Simulation summary

Formula & Space group & System & Method & Remark & Result & lab value \\
\hline
YGe3 & Cmcm & +0.8% biaxial strain in the (010) plane & PBEsol & - & lattice constant a 4.022 Å; lattice constant b 20.60 Å; lattice constant c 3.907 Å; density 6.294 g/cm³; mean distance to the nearest neighbour 2.610 Å; shortest distance from Y to its first shell of neighbours 2.936 Å & - \\
MgZr3Pt2AuAl2 & Amm2 & - & PET-OMat-S (machine-learned potential) & without LO-TO splitting & highest zone-center phonon frequency 312 cm-1 & - \\
La4CdNiO4 & Cmmm & - & r2SCAN+rVV10 & - & density of states within about 0.4 eV of the Fermi level 0.456 states/eV per atom & - \\
Ta2NiAu & P4mm & - & SevenNet-0 (machine-learned potential) & doubtful: it relaxed to a cell whose proportions differ from the given one's by over 8% & elastic constant C44 41.68 GPa; Poisson's ratio (Hill average) 0.439 & - \\
CaCu2Al3 & P6/mmm & - & PET-OMAD-S (machine-learned potential) & - & lowest optical phonon at the zone centre (negative if imaginary) 111.5 cm⁻¹ & - \\
VPd2Pt & P4/mmm & (100) plane strained biaxially by -2.4% & rSCAN & - & net magnetic moment 0.34 μB/atom & - \\
BaAgSn3 & I4mm & - & PBEsol & - & volume 28.0 Å³/atom & - \\
HfPtCuIn & F-43m & - & r²SCAN & - & density of states within about 0.2 eV of the Fermi level 0.338 states/eV per atom; mean Fermi velocity 4.896 10⁵ m/s; shear modulus (Hill average) 41.27 GPa; Young's modulus (Hill average) 114.3 GPa; elastic constant C11 184.0 GPa; elastic constant C12 154.6 GPa & - \\
RuNiCuGa & F-43m & - & PET-OMat-S (machine-learned potential) & without LO-TO splitting & highest zone-center phonon frequency 235 cm-1 & - \\
magnesium indium selenide & I-42m & - & HSE06 & - & lowest optical phonon at the zone centre (negative if imaginary) 65.80 cm⁻¹ & - \\
SrClI & P4/nmm & - & HSE06 & - & theoretical band gap 4.97 eV & - \\
Sn2Mo2CGe3 & Pmm2 & - & PET-OMat-S (machine-learned potential) & without LO-TO splitting & highest zone-center phonon frequency 611 cm-1 & - \\
CaMg2PdPt & Cmcm & - & r2SCAN+SOC & - & density of states within about 0.4 eV of the Fermi level 0.344 states/eV per atom & - \\
PtPdIn & C2/m & - & PBEsol & without LO-TO splitting & highest zone-center phonon frequency 192 cm-1 & - \\
WTeO6 & R-3 & - & PBEsol & - & lowest optical phonon at the zone centre (negative if imaginary) 180.1 cm⁻¹; mean electronic relative permittivity 6.032; long-wavelength refractive index (mean over directions) 2.456; birefringence (extraordinary less ordinary index) 0.073 & - \\
K2SeSO5 & P1 & - & G0W0+BSE & - & binding energy of the lowest direct exciton 2.523 eV; energy of the lowest bright exciton 5.078 eV; refractive index at 589 nm with excitons 1.585 & - \\
orthorhombic lanthanum scandate & Pnma & under uniaxial strain of +2.4% in the [010] direction & PBEsol & - & volume 13.2 Å³/atom & unstrained LaScO3 (Pnma): volume 13.31 Å³/atom (diffraction) \\
Zn2Y2Cu2As3P & Cm & - & r²SCAN & - & volume 19.0 Å³/atom & - \\
Ga4NP2As & R3m & - & PBEsol & without LO-TO splitting & highest zone-center phonon frequency 578 cm-1 & - \\
TiV2Ga3 & Cmmm & - & MS-PBEl & - & density of states within about 0.2 eV of the Fermi level 0.495 states/eV per atom & - \\
Hf2TiC2 & R-3m & - & HSEsol & - & volume 13.6 Å³/atom & - \\
Na3Eu2BiS6 & C2/m & - & PET-OMat-S (machine-learned potential) & - & shear modulus (Hill average) 23.81 GPa; Young's modulus (Hill average) 59.80 GPa; highest zone-centre vibration of the computed cell 240.5 cm⁻¹; energy of mixing from NaEuS2 and NaBiS2 in the R-3m structure -3.990 meV/atom; Poisson's ratio (Hill average) 0.256; longitudinal speed of sound in a polycrystal 4.053 km/s & - \\
CoMo3 & Immm & under uniaxial strain of -0.5% in the [001] direction & r²SCAN & - & lattice constant a 3.147 Å; lattice constant b 4.343 Å; lattice constant c 8.581 Å; density 9.821 g/cm³; mean distance to the nearest neighbour 2.644 Å; shortest distance from Co to its first shell of neighbours 2.681 Å & - \\
Fr2CuAgTiTe4 & C222 & - & mBEEF & - & formation energy -0.83 eV/atom & - \\
KZn2BO3Cl2 & R32 & (0001) plane strained biaxially by +1.5% & r²SCAN & - & lowest optical phonon at the zone centre (negative if imaginary) 45.49 cm⁻¹ & - \\
B4NAs2Sb & I-42m & at 0.5 GPa & HSE06 & - & theoretical smallest direct gap 2.217 eV & - \\
Pb2P2Te5 & P-3m1 & - & LDA & - & formation energy -0.04 eV/atom & - \\
ordered Ta0.5Nb0.5W & Fm-3m & - & rMS-RPBEl & - & density of states within about 0.2 eV of the Fermi level 0.670 states/eV per atom; mean Fermi velocity 7.243 10⁵ m/s & - \\
Fr2Na3Cl5 & C2/m & - & optB86b-vdW & doubtful: it includes the strain energy of another functional's geometry & formation energy -2.01 eV/atom & - \\
strontium hexafluorotitanate & R-3m & - & TASK & - & theoretical band gap 5.71 eV & - \\
Ba2RuRhGe2 & P-4m2 & -1% uniaxial strain along [100] & HSE06 & - & lowest optical phonon at the zone centre (negative if imaginary) 63.52 cm⁻¹ & - \\
Cu2TlGaSe4 & I-42m & - & N12 & - & elastic constant C44 34.08 GPa; Poisson's ratio (Hill average) 0.316; longitudinal speed of sound in a polycrystal 3.748 km/s; transverse speed of sound in a polycrystal 1.943 km/s; elastic Debye temperature 226.1 K & - \\